Simulation summary

Ag4 S1 Se3 Te4 Y4 (space group Pm), +3.6% shear strain between [001] and [010] by r²SCAN+D3(BJ)-ATM -> computed energy gap 1.79 eV
La4 Mg3 Sn1 (space group R-3m), on the lattice of Mg3Y4Sn by WC -> computed energy gap 0.00 eV
La1 Na1 O6 Ti2 (space group R3) by PBEsol (remark: doubtful: the cell is unstable against strain in DFT) -> elastic tensor component C11 276.6 GPa, elastic tensor component C12 148.7 GPa, elastic tensor component C13 82.10 GPa, elastic tensor component C33 240.5 GPa, elastic tensor component C44 -43.95 GPa
Ge3 O12 Si1 Zn4 (space group Cm), +3% biaxial strain in the (010) plane, other dimensions held by HSE06 -> mean NN distance 1.752 Å, shortest Zn–neighbor distance in the first coordination shell 1.946 Å, longest center-to-vertex distance in the Zn coordination polyhedron 1.983 Å
Ca2 Mg1 Mo1 O6 (space group P-1), on the lattice of Sr2MgMoO6 by r2SCAN -> median energy of optical transitions 7.187 eV
Mo3 S2 Te4 (space group P3m1) by r²SCAN+rVV10 -> V/N 22.9 Å³/atom
C2 Si1 Ti1 (space group P63mc), +0.75% uniaxial strain along [11-20] by LDA (remark: doubtful) -> hole effective mass (harmonic mean over directions) 1.520 m_0
Cd4SnSiO8 (space group P2/m), at 3 GPa by r2SCAN -> longest center-to-vertex distance in the Sn coordination polyhedron 2.068 Å, volumetric change -1.764 %
ScSiGeTaO8 (space group I-4m2), +2.4% biaxial strain in the (001) plane, other dimensions held by r2SCAN -> mean NN distance 1.771 Å, shortest Ge–neighbor distance in the first coordination shell 1.754 Å, longest center-to-vertex distance in the Ge coordination polyhedron 1.754 Å
Bi2 Cu3 K1 Rb2 (space group R-3m), on the lattice of Rb2KCu3Sb2 by PBEsol -> computed energy gap 1.09 eV
Co9B2Ge4 (space group I-42m) by SevenNet-0 (machine-learned potential) -> bulk elastic modulus 188 GPa
Mn1 Ni2 (space group Pnma) by r2SCAN -> net spin moment 0.05 μ_B/atom
Mn1 Zn2 (space group P4/mmm) by PBEsol (remark: not the ground state) -> bulk elastic modulus 81 GPa
delafossite YCuO2 (space group R-3m), +2.4% biaxial strain in the (10-10) plane, other dimensions held by QSGW -> computed min. direct gap 5.708 eV
F6 Mn1 Ti1 (space group R-3) by PBEsol+SOC -> net spin moment 0.62 μ_B/atom
Cu3 Hg1 S3 Te1 (space group P3m1) by PBEsol (remark: without LO-TO splitting) -> top zone-centre optical mode 369 cm-1
Mg2IrO4 (space group P2/m) by SCAN+rVV10 -> computed energy gap 0.00 eV
K2NiCl5 (space group I4mm) by r2SCAN -> computed energy gap 0.74 eV
Hg8 S6 Se1 Te1 (space group Pm) by PBEsol (remark: doubtful: two programs disagree under PBEsol) -> heat of formation -0.16 eV per atom
F6 Mg1 Mn1 Rb2 (space group P4/mmm), +1.5% biaxial strain in the (001) plane by HSE06 (remark: not the ground state) -> maximum local spin moment 4.654 μ_B, ΔE vs. the undeformed cell 2.147 meV per atom, average in-plane normal stress (+ tensile, − compressive) 1.825 GPa
Cu2BrI, sheet by PBEsol+D3(BJ)+U -> computed energy gap 2.22 eV
Ag1 Co4 Ir1 (space group P4/mmm) by mBEEF -> heat of formation 0.11 eV per atom
Hf3TaS2Te5Se (space group Pm) by HSE06+D3(BJ) -> computed energy gap 0.00 eV
Hf5 Ta4 (space group P-3m1) by HSE12s -> V/N 20.7 Å³/atom
Fe4NiGa2 (space group R-3m), -1.5% biaxial strain in the (0001) plane by PET-OMat-S (machine-learned potential) -> ΔE vs. the undeformed cell 5.921 meV per atom, average in-plane normal stress (+ tensile, − compressive) -5.392 GPa
F6 Pt1 Zn1 (space group R-3) by HSE06 -> V/N 13.0 Å³/atom [experimental value: volume 12.37 Å³/atom (diffraction)]
O2 W1 (space group I41/amd) by PBEsol -> V/N 10.7 Å³/atom [experimental value: O2 W1 (P21/c): volume 11.09 Å³/atom (diffraction)]
As2 Cr3 O8 (space group P-1), on the lattice of Cu3As2O8 by PBEsol (remark: doubtful: the gap is so narrow that the bands may be crossed or inverted) -> computed energy gap 0.10 eV
As4 Ga3 In3 P2 (space group P3m1) by HSE06 -> computed energy gap 0.78 eV
Pt2 S1 Se1 Te2 (space group R3m) by rVV10 (remark: without LO-TO splitting) -> top zone-centre optical mode 219 cm-1
Ag1 Co1 I4 (space group C2) by HSE06 (remark: doubtful: the run may have ended in a false, metastable or unconverged electronic or spin state) -> maximum local spin moment 2.406 μ_B
A15 V3Si (space group Pm-3n), +1% uniaxial strain along [110] by PBEsol -> V/N 12.6 Å³/atom [experimental value: unstrained V3Si (Pm-3n): volume 13.03 Å³/atom (diffraction)]